Calculated properties

Within DFT-PBEsol, ScGaN2 [P3m1, trigonal] (under biaxial strain of +4.5% in the (11-20) plane, other dimensions fixed) is found to have a lowest zone-center optical phonon frequency (negative if imaginary) of 142.0 1/cm, a mean electronic dielectric constant ε∞ of 6.902 and a long-wavelength refractive index n∞ averaged over polarisation directions of 2.627.

Within MEAM (force field), MnFeCoNi [Pmm2, orthorhombic] (ε = +1.6% along [100], all other strain components zero) is found to have a strain energy of 2.440 meV atom⁻¹ and an axial stress under uniaxial loading (tensile positive) of 4.146 GPa.

Mn4O3S3 [R32, rhombohedral] was studied in MACE-MPA-0 (machine-learned potential), where its average volume per atom equals 15.1 Å³ per atom.

A sheet of ZrAsBr was studied in PW91 (remark: doubtful), where its VBM depth below vacuum equals 5.26 eV.

Within DFT-PBE, TlSrLaWO6 [F-43m, cubic] is found to have an electron effective mass of 0.65 m_0.

Within CHGNet 0.3.0 (machine-learned potential), ZrTiO4 [Pc, monoclinic] (biaxially strained by -2.4% in the (010) plane) is found to have a strain energy of 9.343 meV atom⁻¹ and a mean in-plane stress (negative in compression) of -5.632 GPa.

Experimentally, MgWO4 (P2/c) has a volume of 10.98 Å³/atom (diffraction). Within revPBE, wolframite-type MgWO4 [P2/c] is found to have an average volume per atom of 11.7 Å³ per atom.

Sn2ZrTiO6 [P4mm] was studied in DFT-PBEsol, where its D_calc equals 5.866 g/cm³, its mean nearest-neighbour distance equals 2.025 Å, its a equals 3.924 Å, its lattice parameter c equals 8.686 Å and its ⟨d⟩ from the Sn site to its 4 NNs equals 2.391 Å.

Within DFT (r2SCAN), Cd5MgS6 [Cm, monoclinic] is found to have a ⟨d⟩ from the Mg site to its 4 NNs of 2.451 Å.

A nanosheet of GaTe (+3% equibiaxial in-plane strain) was studied in DFT (r2SCAN), where its strain energy equals 15.18 meV atom⁻¹ and its mean in-plane 2D stress (positive = tensile) equals 2.142 N/m.

HfZr3N4 [Pm-3m] was studied in SevenNet-0 (machine-learned potential), where its lowest zone-center optical phonon frequency (negative if imaginary) equals 50.65 1/cm.

BaCaSn2O6 [P4/mmm, tetragonal] (with the lattice vectors of SrCaSn2O6) was studied in PW91, where its calculated bandgap equals 1.23 eV.